Nb1 O4 Pb2 (space group I4/mmm, no. 139) / r2SCAN / crystal density 8.961 g/cm^3 / average nearest-neighbor distance ⟨dNN⟩ 2.142 Å / lattice parameter a 4.008 Å / mean bond length between the Pb site and its 9 nearest neighbours 2.825 Å
Bi2 La1 P1 Sb1 Y3 (space group Pm, no. 6) / r2SCAN / crystal density 6.725 g/cm^3 / average nearest-neighbor distance ⟨dNN⟩ 3.030 Å / lattice parameter a 7.631 Å / b 4.375 Å / cell parameter along the c axis 7.660 Å / β angle of the conventional unit cell 109.5 °
Ge1 Se2 (space group R-3m, no. 166) / rVV10 / crystal density 5.420 g/cm^3 / average nearest-neighbor distance ⟨dNN⟩ 2.639 Å / lattice parameter a 3.724 Å / cell parameter along the c axis 17.65 Å / mean bond length between the Ge site and its 6 nearest neighbours 2.639 Å; vs experimental value: Ge1 Se2 (layered, α-GeS2 type, P21/c): density = 4.39 g/cm³
Be1 Te4 Zn3 (space group P-43m, no. 215), +1.5% biaxial strain in the (001) plane / r2SCAN / crystal density 5.421 g/cm^3 / average nearest-neighbor distance ⟨dNN⟩ 2.556 Å / shortest Be–neighbor distance in the first coordination shell 2.500 Å / maximum first-shell bond length around beryllium 2.500 Å / lattice strain perpendicular to the (001) planes -1.541 %
griceite (LiF), +1.6% biaxial strain in the (110) plane / PBEsol / crystal density 2.621 g/cm^3 / average nearest-neighbor distance ⟨dNN⟩ 2.010 Å / shortest Li–neighbor distance in the first coordination shell 2.010 Å / maximum first-shell bond length around lithium 2.034 Å / lattice strain perpendicular to the (110) planes -0.717 %; vs experimental value: unstrained LiF (Fm-3m): density = 2.64 g/cm³ (single crystal, 295.4 K)
ordered InAs0.5Sb0.5 (space group P3m1, no. 156) / PBEsol / crystal density 5.637 g/cm^3 / average nearest-neighbor distance ⟨dNN⟩ 2.688 Å / lattice parameter a 4.450 Å / cell parameter along the c axis 7.324 Å / mean bond length between the In site and its 4 nearest neighbours 2.734 Å
Li2 Na1 O9 Ta3 (space group P-3m1, no. 164) / HSE06 / crystal density 6.556 g/cm^3 / average nearest-neighbor distance ⟨dNN⟩ 2.031 Å / lattice parameter a 5.530 Å / cell parameter along the c axis 6.922 Å / mean bond length between the Li site and its 12 nearest neighbours 2.741 Å
Ba1 Ge2 Ni1 Ru1 (space group I-4m2, no. 119) / r2SCAN / crystal density 7.057 g/cm^3 / average nearest-neighbor distance ⟨dNN⟩ 2.598 Å / lattice parameter a 4.053 Å / cell parameter along the c axis 12.67 Å / mean bond length between the Ni site and its 4 nearest neighbours 2.387 Å
Cd1 Ta1 Ti2 (space group Fm-3m, no. 225) / r2SCAN / crystal density 9.171 g/cm^3 / average nearest-neighbor distance ⟨dNN⟩ 2.839 Å / lattice parameter a 6.556 Å / mean bond length between the Cd site and its 8 nearest neighbours 2.839 Å
Cs2 S2 Se2 Sr1 Zn2 (space group C2/m, no. 12) / r2SCAN / crystal density 4.372 g/cm^3 / average nearest-neighbor distance ⟨dNN⟩ 2.690 Å / lattice parameter a 16.36 Å / b 4.195 Å / cell parameter along the c axis 8.291 Å / β angle of the conventional unit cell 109.5 °
Ti3NbCu2 (space group P4/mmm) / PBEsol / crystal density 6.743 g/cm^3 / average nearest-neighbor distance ⟨dNN⟩ 2.673 Å / lattice parameter a 3.149 Å / cell parameter along the c axis 9.030 Å / mean bond length between the Cu site and its 14 nearest neighbours 2.848 Å
Ti1 W2 (space group I4/mmm, no. 139) / r2SCAN / crystal density 14.44 g/cm^3 / average nearest-neighbor distance ⟨dNN⟩ 2.711 Å / lattice parameter a 3.163 Å / cell parameter along the c axis 9.554 Å / smallest separation between any tungsten atom and another atom 2.676 Å
As4 B2 Ga5 Sb3 (space group R3m, no. 160) / r2SCAN / crystal density 5.460 g/cm^3 / average nearest-neighbor distance ⟨dNN⟩ 2.373 Å / lattice parameter a 3.980 Å / cell parameter along the c axis 68.84 Å / mean bond length between the B site and its 4 nearest neighbours 2.340 Å
Ca4Bi2O (space group I4/mmm) / r2SCAN / crystal density 5.330 g/cm^3 / average nearest-neighbor distance ⟨dNN⟩ 2.711 Å / lattice parameter a 4.736 Å / cell parameter along the c axis 16.51 Å / average first-shell bond length around the Ca site 3.062 Å; vs experimental value: a = 4.719 Å
Hf2 N1 Se1 (space group R3m, no. 160) / PBEsol / crystal density 12.47 g/cm^3 / average nearest-neighbor distance ⟨dNN⟩ 2.372 Å / lattice parameter a 3.325 Å / cell parameter along the c axis 18.78 Å / mean bond length between the N site and its 6 nearest neighbours 2.259 Å
Al3 In1 N3 Sb1 (space group P3m1, no. 156) / r²SCAN+rVV10 / crystal density 5.022 g/cm^3 / average nearest-neighbor distance ⟨dNN⟩ 2.041 Å / lattice parameter a 3.119 Å / cell parameter along the c axis 14.11 Å / average first-shell bond length around the In site 2.264 Å
Li6 Lu1 Sb4 Y1 (space group C2/m, no. 12) / r2SCAN / crystal density 5.222 g/cm^3 / average nearest-neighbor distance ⟨dNN⟩ 2.795 Å / lattice parameter a 16.27 Å / b 4.518 Å / cell parameter along the c axis 7.819 Å / β angle of the conventional unit cell 118.7 °
Ga2 Se4 Zn1 (space group P-42m, no. 111) / HSE06 / crystal density 5.091 g/cm^3 / average nearest-neighbor distance ⟨dNN⟩ 2.438 Å / lattice parameter a 5.474 Å / cell parameter along the c axis 5.669 Å / mean bond length between the Se site and its 3 nearest neighbours 2.445 Å; vs experimental value: Ga2 Se4 Zn1 (phase not stated): density = 5.21 g/cm³ (structure assignment uncertain)
ordered Zn0.5Cd0.25Hg0.25S (space group P-42m, no. 111) / HSE06 / crystal density 5.236 g/cm^3 / average nearest-neighbor distance ⟨dNN⟩ 2.412 Å / lattice parameter a 5.630 Å / cell parameter along the c axis 5.724 Å / mean separation ⟨d⟩ between cadmium and its 4 closest neighbors 2.531 Å / mean separation ⟨d⟩ between zinc and its 4 closest neighbors 2.369 Å
Ag1 Al1 Cd1 S3 (space group Cm, no. 8) / HSE06 / crystal density 4.174 g/cm^3 / average nearest-neighbor distance ⟨dNN⟩ 2.342 Å / lattice parameter a 13.32 Å / b 3.897 Å / cell parameter along the c axis 5.858 Å / β angle of the conventional unit cell 116.0 °
Sc1 Si1 (space group Pnma, no. 62) / r2SCAN / crystal density 3.358 g/cm^3 / average nearest-neighbor distance ⟨dNN⟩ 2.590 Å / lattice parameter a 7.390 Å / b 3.663 Å / cell parameter along the c axis 5.337 Å / mean bond length between the Sc site and its 7 nearest neighbours 2.828 Å; vs experimental value: Sc1 Si1 (Cmcm): density = 3.363 g/cm³ (X-ray)
Ge1 Mg1 P2 (space group P-4m2, no. 115) / r2SCAN / crystal density 3.013 g/cm^3 / average nearest-neighbor distance ⟨dNN⟩ 2.394 Å / lattice parameter a 3.846 Å / cell parameter along the c axis 5.921 Å / mean bond length between the Mg site and its 4 nearest neighbours 2.497 Å; vs experimental value: Ge1 Mg1 P2 (sphalerite, F-43m): density = 2.92 g/cm³ (298 K, X-ray)
ScAg2Ga2 (space group I4/mmm) / r2SCAN / crystal density 7.203 g/cm^3 / average nearest-neighbor distance ⟨dNN⟩ 2.605 Å / lattice parameter a 4.009 Å / cell parameter along the c axis 11.48 Å / mean bond length between the Sc site and its 16 nearest neighbours 3.285 Å
Mo6SnPt (space group Pm-3) / r2SCAN / crystal density 11.52 g/cm^3 / average nearest-neighbor distance ⟨dNN⟩ 2.591 Å / lattice parameter a 5.042 Å / mean separation ⟨d⟩ between tin and its 12 closest neighbors 2.820 Å / mean separation ⟨d⟩ between platinum and its 12 closest neighbors 2.817 Å
Ni1 Pt1 Sr1 (space group Imma, no. 74) / r2SCAN / crystal density 10.35 g/cm^3 / average nearest-neighbor distance ⟨dNN⟩ 2.803 Å / lattice parameter a 5.291 Å / b 5.534 Å / cell parameter along the c axis 7.484 Å / mean bond length between the Pt site and its 6 nearest neighbours 2.707 Å
Cu2 O1 S1 (space group Fmmm, no. 69) / r2SCAN / crystal density 5.135 g/cm^3 / average nearest-neighbor distance ⟨dNN⟩ 2.045 Å / lattice parameter a 6.206 Å / b 6.521 Å / cell parameter along the c axis 11.20 Å / mean separation ⟨d⟩ between oxygen and its 4 closest neighbors 2.051 Å
As1 Ca2 Cl1 S2 Sr2 (space group Imm2, no. 44) / r2SCAN / crystal density 3.337 g/cm^3 / average nearest-neighbor distance ⟨dNN⟩ 2.911 Å / lattice parameter a 5.921 Å / b 6.015 Å / cell parameter along the c axis 12.01 Å / mean bond length between the Sr site and its 6 nearest neighbours 3.017 Å
C1 Ta2 (space group Fd-3m, no. 227) / r2SCAN / crystal density 14.93 g/cm^3 / average nearest-neighbor distance ⟨dNN⟩ 2.179 Å / lattice parameter a 8.730 Å / mean bond length between the Ta site and its 3 nearest neighbours 2.179 Å; vs experimental value: C1 Ta2 (P-3m1): density = 15.1 g/cm³ (298 K)
B1 N1 (space group P-6m2, no. 187) / r²SCAN+rVV10 / crystal density 2.357 g/cm^3 / average nearest-neighbor distance ⟨dNN⟩ 1.445 Å / lattice parameter a 2.502 Å / cell parameter along the c axis 6.449 Å / smallest separation between any boron atom and another atom 1.445 Å; vs experimental value: a = 2.504, c = 6.661 Å (α, hexagonal); B1 N1 (zincblende, F-43m): density = 3.45 g/cm³ (experimental, not X-ray)
Ag1 Pd1 Zr4 (space group I422, no. 97) / r2SCAN / crystal density 7.754 g/cm^3 / average nearest-neighbor distance ⟨dNN⟩ 2.831 Å / lattice parameter a 6.778 Å / cell parameter along the c axis 5.400 Å / mean bond length between the Ag site and its 10 nearest neighbours 2.857 Å
Ag3 Rh4 Ti1 (space group P4/mmm, no. 123) / r2SCAN / crystal density 10.72 g/cm^3 / average nearest-neighbor distance ⟨dNN⟩ 2.717 Å / lattice parameter a 3.934 Å / cell parameter along the c axis 7.833 Å / mean bond length between the Ag site and its 8 nearest neighbours 2.779 Å
Al6 As1 P3 Sb2 (space group P3m1, no. 156) / r2SCAN / crystal density 3.348 g/cm^3 / average nearest-neighbor distance ⟨dNN⟩ 2.436 Å / lattice parameter a 4.056 Å / cell parameter along the c axis 19.96 Å / mean bond length between the Al site and its 4 nearest neighbours 2.491 Å